When Pd8Ge [I4/mmm] is calculated with DFT (r2SCAN), the formation energy is -0.16 eV/atom.
When FeNiSi [Pnma] (no spin) is calculated with DFT (r2SCAN), the formation energy is -0.19 eV/atom.
When Co₃Ti₂Sc(103) surface [P4/mmm, #123] is calculated with DFT (r2SCAN), the work function is 4.06 eV.
We ran the study of adsorption in HSE06 (starting from r²SCAN's structures) on the (31-1) surface of Zr2Nb2C3 [C2/m] and found that its adsorption energy of O by HSE06 is -2.188 eV.
When TiK₂TeO₆ [R3, #146] is calculated with derived from HSE06, and from the study of self-trapping (r²SCAN, with the carrier's self-interaction removed), with any spin-orbit correction, the calculated band gap, with any spin-orbit shift, less the depth of the self-trapped electron's level is 3.07 eV.
We ran DFT (r2SCAN) on Sn₂CuZr(113) surface [P4/nmm, #129] and found that its work function is 4.33 eV.
When Sn₂Ca₃O₇ [Cmc2₁, #36] (start: r²SCAN) is calculated with GW (G₀W₀@r²SCAN), the calculated band gap is 5.07 eV.
When YIn(PO4)2 [I-4m2] is calculated with r²SCAN+rVV10, the shear modulus is 67 GPa and the Young's modulus is 175 GPa.
When BeCd₄Te₅ [I-4, #82] is calculated with r²SCANh, the formation energy is -0.58 eV/atom.
When In3Te4 [R-3m] is calculated with optB86b-vdW, the volume is 30.9 Å³/atom.
We ran DFT (r2SCAN) on Ir₂Ca₂O₇ [Fd-3m, #227] and found that its density is 7.24 g/cm³, its energy above competing phases is -12 meV/atom, its cohesive energy is 5.26 eV/atom and its states at Fermi level is 0.45 per eV per atom.
We ran DFT (r2SCAN) on GaHfPd₂ [P6₃/mmc, #194] and found that its density is 11.42 g/cm³, its energy above competing phases is 16 meV/atom, its cohesive energy is 5.13 eV/atom and its states at Fermi level is 0.54 per eV per atom.
We ran r²SCAN+rVV10 on CrIn₂₄Si₁₁S₃₆ [P1, #1] and found that its volume is 24.9 Å³/atom.
When orthorhombic TiY₂O₅ is calculated with r²SCAN+rVV10, the formation energy is -3.79 eV/atom.
When SrCaZr7O16 [R3] is calculated with r²SCAN0, the formation energy is -3.76 eV/atom.
When Y₂LiSi₂ [P4/mbm, #127] is calculated with DFT (r2SCAN), the formation energy is -0.71 eV/atom.
When interstitial beryllium (Beᵢ) in Hf₂B₃ [Cmcm, #63] is calculated with DFT (r2SCAN) (remark: with one B atom pushed out of its site, with the framework broken), the binding energy of one added Be atom is -3.21 eV.
When magnesium dimolybdate [P2₁/c, #14] is calculated with r²SCAN+U, the volume is 15.8 Å³/atom. In the lab, it shows a volume of 15.68 Å³/atom (diffraction).
We ran r²SCAN+rVV10 on Ga₂Cu₂La [I4/mmm, #139] and found that its formation energy is -0.48 eV/atom.
We ran DFT (r2SCAN) on Ga₆Cu₆Y [Immm, #71] and found that its density is 7.94 g/cm³, its energy above competing phases is -23 meV/atom, its cohesive energy is 3.73 eV/atom and its states at Fermi level is 0.22 per eV per atom.
We ran DFT (r2SCAN) on Ti₃GeO₈ [Cmmm, #65] and found that its electron self-trapping energy is 0.11 eV, its depth of the self-trapped electron's level is 0.78 eV and its self-trapping energy of an electron on a metal or metalloid is 0.11 eV.
We ran the study of a defect (r²SCAN, against HSE06's band edges) on interstitial Ag in skutterudite CoAs3 [Im-3] and found that its defect's formation energy in mid-gap, under the growth that favours it is 2.00 eV and its interstitial's formation energy in mid-gap, from its element is 2.00 eV.
We ran DFT (r2SCAN) on interstitial silicon (Siᵢ) in MoTaC [C2/m, #12] and found that its volume that one added Si atom takes up is 16.2 Å³ and its change of the cell's net moment with one Si atom added is 0.00 μB.
We ran DFT (r2SCAN) on Fe₂Sc₃Si₃ [Cmcm, #63] and found that its surface energy of the lowest termination of the easiest face is 1.32 J/m².